DFT results

NbPbS₂ (P6₃/mmc); DFT (r2SCAN); volume 22 Å³ per atom
BaS₁₂Sr₇Zn₄ (Pm); DFT (PBE); volume 24 Å³ per atom
zinc-blende InSb (F-43m), +3% biaxial strain in the (001) plane; DFT (PBEsol); volume 36 Å³ per atom [measured: unstrained InSb (F-43m): volume = 33.85 Å³/atom (diffraction)]
brookite titanium dioxide (Pbca), (100) in-plane biaxial strain of +3%; rigid-ion Morse (force field); volume 11 Å³ per atom [measured: unstrained TiO2 (Pbca): volume = 10.72 Å³/atom (diffraction)]
MoSSe, sheet, +3% biaxial strain in its plane; HSE06@PBE (remark: doubtful); electron affinity (EA) 4.0 eV
CdCu₂Se₄Ti (I-42m); SevenNet-l3i5 (machine-learned potential); volume 24 Å³ per atom
BaDyO₆SbSr (F-43m); DFT (PBE); mass density 6.628 g/cm3; mean nearest-neighbour distance 2.227 Å; lattice constant a 8.465 Å; average nearest-neighbor distance at the 12-coordinate Ba site 2.995 Å
CoRu (Pmm2); DFT (PBE); N(E) within ~0.2 eV of EF 1.287 states/eV per atom; spin polarisation of the electronic states near the Fermi level -16.92 %; highest spin magnetic moment among all atomic sites 0.981 μB
Cr₃MgO₈Zn (P6₃mc); PBE+U; E_f -2.1 eV atom⁻¹
CdSSeZn (Pmm2); DFT (PBE) (remark: without LO-TO splitting); top zone-centre optical mode 255 cm-1
chalcopyrite silver indium selenide (I-42d); DFT (PBE) (remark: doubtful; without LO-TO splitting); top zone-centre optical mode 192 cm-1 [measured: highest zone-centre phonon = 219 cm⁻¹ (single crystal, polarised far-infrared reflectivity at room temperature)]
BIn₂Sb₃ (Imm2), uniaxial strain ε = +2.4% along [001]; PET-MAD-S 1.6 (machine-learned potential); elastic strain energy 3.157 meV/atom; uniaxial normal stress (compression negative) 1.474 GPa
Mg5S3Se2 (R3m); MACE-MPA-0 (machine-learned potential) (remark: without LO-TO splitting); top zone-centre optical mode 379 cm-1
CsFeS₂ (Immm), (001) in-plane biaxial strain of -1.5%; DFT (PBE); highest spin magnetic moment among all atomic sites 2.726 μB; elastic strain energy 1.718 meV/atom; mean in-plane stress σ∥ (positive = tensile) -0.659 GPa
Hf3Ti2N5 (R-3m), -2.4% biaxial strain in the (0001) plane, other dimensions held; MACE-MPA-0 (machine-learned potential); elastic strain energy 25.68 meV/atom; mean in-plane stress σ∥ (positive = tensile) -16.64 GPa
N₃Nb₂Zr (P-3m1); DFT (LDA); calculated E_gap 0.0 eV
wurtzite SiGe (P63mc), +2.4% biaxial strain in the (10-10) plane; PET-OMat-S (machine-learned potential); volume 23 Å³ per atom
CN₂Ta₆ (P312); DFT (LDA); calculated E_gap 0.0 eV
Cd₂Cl₃Hg₂I₅ (Pmm2), (001) in-plane biaxial strain of +2%; PBE+D3(BJ); lattice constant a 4.396 Å; b lattice parameter 4.475 Å; c-axis lattice parameter 21.52 Å; mass density 5.360 g/cm3; mean nearest-neighbour distance 2.709 Å; shortest Cd nearest-neighbour distance 2.528 Å
HfO₈Si₃ (C2), at the lattice parameters of GeSi₃O₈; PBEsol+U; effective mass of electrons 0.55 mₑ
GeSb₂Se₄ (I-4m2), at p = 2 GPa; PET-OMAD-S (machine-learned potential); volume 24 Å³ per atom
AgAsCl₆Cs₂ (P4/mmm), at p = 6 GPa; DFT (PBE); lattice constant a 4.971 Å; c-axis lattice parameter 10.23 Å; mass density 4.343 g/cm3; mean nearest-neighbour distance 2.661 Å; average nearest-neighbor distance at the 6-coordinate As site 2.463 Å
PbSrHfSnO6 (Pmmm), at 6 GPa; MACE-MPA-0 (machine-learned potential); wavenumber of the lowest-lying optical phonon at the Brillouin zone centre (negative if imaginary) -156.7 cm-1
NiCuAl4 (P4/mmm); DFT (LDA); volume 15 Å³ per atom
NiAl3 (C2/m); DFT (PBE); volume 14 Å³ per atom
GeSiTe₈Zr₂ (Pmmm); PET-OMAD-S (machine-learned potential); wavenumber of the lowest-lying optical phonon at the Brillouin zone centre (negative if imaginary) -56.32 cm-1
Ta (Im-3m), +1.12% shear strain between [110] and [001]; PET-OMAD-S (machine-learned potential); elastic strain energy 0.250 meV/atom; shear stress σs 0.365 GPa
NbO₈Zr₃ (I4/mmm), at p = 6 GPa; DFT (r2SCAN); lattice constant a 5.026 Å; c-axis lattice parameter 10.05 Å; mass density 6.470 g/cm3; mean nearest-neighbour distance 2.164 Å; shortest O nearest-neighbour distance 2.157 Å; longest O–X distance (X = first-shell neighbor) 2.183 Å
NaCl-type tin selenide; DFT (LDA); longitudinal wave speed cL in a polycrystal 4.141 km/s; polycrystalline shear wave velocity 2.349 km/s; θD from elastic constants 262.1 K [measured: SnSe (Pnma): longitudinal speed of sound = 2730 m/s (ultrasonic pulse echo), transverse speed of sound = 1250 m/s, or 1.25 km/s (ultrasonic pulse echo); SnSe (orthorhombic distorted rock salt, Pnma): Debye temperature = 188 K (300 K)]
MgSe₂Zn (P3m1); DFT (PBEsol); effective mass of electrons 0.13 mₑ
Mn3Ru3Ge2 (Amm2); vdW-DF-cx; N(E) within ~0.2 eV of EF 0.950 states/eV per atom; spin polarisation of the electronic states near the Fermi level -8.42 %; highest spin magnetic moment among all atomic sites 2.552 μB
alpha-quartz silica, (0001) in-plane biaxial strain of -1.2%; DFT (PBE) (remark: doubtful); orientationally averaged effective hole mass (harmonic average) 3.374 mₑ